Calculated properties

Formula  Symmetry  System  Theory  Remark  Result  experiment
orthorhombic Zr₃Mn₂Ge₆  Pmmn, no. 59  -  PBE  -  net moment 0.36 μB per atom  -
trigonal ScInAlN₃  P3m1, no. 156  -  LDA  -  bulk modulus 227 GPa  -
C54 titanium disilicide  -  -1.5% biaxial strain in the (010) plane  PBE  -  volume 13.8 Å³ per atom  unstrained TiSi2 (Fddd): volume = 14.14 Å³/atom (diffraction)
CdZnTi2O6  R3  +1% biaxial strain in the (0001) plane  PBEsol  -  energy relative to the unstrained cell 2.340 meV/atom; mean in-plane stress, positive in tension 3.696 GPa  -
NbWSSe3  P3m1  -3% biaxial strain in the (0001) plane  GFN1-xTB (tight binding)  -  density of states within about 0.2 eV of the Fermi level 0.823 states/eV per atom; energy relative to the unstrained cell 14.38 meV/atom; mean in-plane stress, positive in tension -4.133 GPa  -
tetragonal InNaO  P4/mmm, no. 123  -  MACE-MPA-0 (machine-learned potential)  -  volume 16.7 Å³ per atom  -
trigonal Zr₅SSe₉  P3m1, no. 156  -  PBEsol  doubtful: it includes the strain energy of another functional's geometry  energy of formation -1.37 eV per atom  -
hexagonal ZnSiN₂ (zinc silicon nitride)  P-6m2, no. 187  -  PBE+D3(BJ)  -  density of states within about 0.2 eV of the Fermi level 0.274 states/eV per atom; mean Fermi velocity 5.139 10⁵ m/s  -